DFT results

PbZn₂HgS₄ (lead zinc mercury sulfide) (space group I4̄2m); r2SCAN meta-GGA (remark: doubtful: the cell and its end members may not have kept one structure); alloy formation enthalpy from the I4̄2m parent compounds PbHg₃S₄ and PbZn₃S₄: 7.281 meV atom⁻¹
intermetallic PdAu₂Zn₂ (space group R3̄m); DFT (PBEsol); K0: 154 GPa
beta1-Cu3Al (space group Fm-3m), +1.5% uniaxial strain along [111]; HSE06 hybrid DFT; calculated Eg: 0.00 eV
Li₂Ta₂SeS₃ (space group P3m1), -1.5% uniaxial strain along [1-100]; r2SCAN meta-GGA; average strain perpendicular to the loading direction: 0.324 %
TaAuAl (space group P-62m); r2SCAN meta-GGA; average DOS within approximately ±0.2 eV of the Fermi level: 0.594 states/eV per atom
Cu₂GeSSe₂ (space group Cmc2₁), +2.4% biaxial strain in the (010) plane; r2SCAN meta-GGA; largest Se–ligand distance in the first coordination shell: 2.467 Å; strain along the (010) plane normal: -1.734 %
Sc₂InYN₄ (scandium indium yttrium nitride) (space group P4mm); HSE06 hybrid DFT; calculated Eg: 1.42 eV
intermetallic HfGa₂Al₃ (space group P4̄m2); SevenNet-0 (machine-learned potential); lowest optical-branch frequency at the BZ center (negative for an imaginary mode): 61.47 cm^-1
HfSe (hafnium selenide) (space group I4₁md), on the lattice of HfS; DFT (PBEsol); lowest optical-branch frequency at the BZ center (negative for an imaginary mode): 129.2 cm^-1
AgGaSSe (space group R3m); r²SCAN+D3(BJ); calculated density: 5.079 g/cm³; average nearest-neighbor distance ⟨dNN⟩: 2.434 Å; cell parameter a: 3.950 Å; c-axis length: 41.91 Å; avg. NN distance at the Ag site (4 neighbors): 2.427 Å
ordered In₀.₅Al₀.₅N (space group P3m1), +0.5% biaxial strain in the (11-20) plane; r2SCAN meta-GGA; E_strain: 0.653 meV atom⁻¹; ⟨σ∥⟩ (tension positive): 1.669 GPa
Pb₃Hg₃SeTe₅ (space group Pmm2); r2SCAN meta-GGA; calculated Eg: 0.54 eV
Rb2MnI4 (space group I4/mmm); HSE06 hybrid DFT; calculated density: 3.928 g/cm³; average nearest-neighbor distance ⟨dNN⟩: 3.126 Å; cell parameter a: 5.840 Å; c-axis length: 18.18 Å; avg. 1NN shell distance (I site): 2.908 Å
Zr3MoCu2 (space group P4/mmm); DFT-LDA; average DOS within approximately ±0.2 eV of the Fermi level: 1.112 states/eV per atom
ScInSe₂O₆F₂ (space group Pm); SevenNet-0 (machine-learned potential); mean atomic volume: 15.2 Å^3/atom
PbCd₂ZnSe₄ (lead cadmium zinc selenide) (space group Pm); DFT (PBEsol); mean atomic volume: 27.6 Å^3/atom
Ni₃ZnC (nickel zinc carbide) (space group Pm3̄m), +1.6% biaxial strain in the (001) plane; DFT-LDA; lowest optical-branch frequency at the BZ center (negative for an imaginary mode): 137.9 cm^-1
BaCaRh2Ge2 (space group P4mm); vdW-DF2; calculated Eg: 0.00 eV
RbClF₆ (space group R3̄m); r²SCAN0; calculated direct band gap: 5.441 eV
Zn2GeSiSb4 (space group I-4); r2SCAN meta-GGA; electron band mass: 0.14 m0
YAu2Ga3 (space group P6/mmm), on the lattice of YRh2Ga3; HSE06 hybrid DFT; average DOS within approximately ±0.2 eV of the Fermi level: 0.231 states/eV per atom
La2SnPbO2 (space group P4mm); HISS; frequency of the highest optical mode at Γ in the computed cell: 529.7 cm^-1
intermetallic Li₂Ga (space group Cmcm), -2% uniaxial strain along [010]; HSE06 hybrid DFT; mean atomic volume: 15.2 Å^3/atom; vs experiment: unstrained Li2Ga (Cmcm): volume = 15.83 Å³/atom (diffraction)
ScAsS (space group P4/nmm); DFT-LDA; mean atomic volume: 17.4 Å^3/atom
Cs2TeF4Br2 (space group I4/mmm); DFT (PBEsol); elastic stiffness c44: 2.07 GPa; frequency of the highest optical mode at Γ in the computed cell: 469.2 cm^-1; Poisson's ratio (Voigt–Reuss–Hill average): 0.382; aggregate compressional wave velocity VP: 2.109 km/s; transverse wave speed cT in a polycrystalline solid: 0.922 km/s; Debye temperature ΘD from the average sound velocity: 98.60 K
intermetallic HfZrCoNi (space group Amm2), +2% biaxial strain in the (001) plane; LDA (VWN); average DOS within approximately ±0.2 eV of the Fermi level: 0.768 states/eV per atom; Fermi velocity averaged over the Fermi surface: 3.187 10⁵ m/s
Y₂S (yttrium sulfide) (space group P4/nmm), on the lattice of Sc2S; DFT (PBEsol) (remark: doubtful: two programs disagree under PBEsol); ρλ along the c-axis: 17.10 10⁻¹⁶ Ω m²
CrFeCoSi (chromium iron cobalt silicide) (space group F4̄3m); WC (remark: doubtful); average DOS within approximately ±0.2 eV of the Fermi level: 1.003 states/eV per atom; Fermi velocity averaged over the Fermi surface: 1.631 10⁵ m/s; spin polarization near EF: 13.71 %; max. atomic spin moment ms: 2.224 μB
ordered Ba₀.₅Sr₀.₅O₂ (space group Cmmm), -0.5% biaxial strain in the (100) plane; PBEsol+D3; mean atomic volume: 14.8 Å^3/atom
Mo₂VN₃ (molybdenum vanadium nitride) (space group Amm2); r2SCAN meta-GGA; enthalpy of formation: -0.73 eV/atom
Ti2VSi3 (space group Amm2), +1.6% biaxial strain in the (100) plane; DFT (PBEsol); mean atomic volume: 13.8 Å^3/atom
intermetallic LiCu₃ (space group Pm3̄m), +2.4% shear strain between [110] and [001]; r2SCAN meta-GGA; average DOS within approximately ±0.2 eV of the Fermi level: 0.330 states/eV per atom; E_strain: 1.240 meV atom⁻¹; shear stress: 1.561 GPa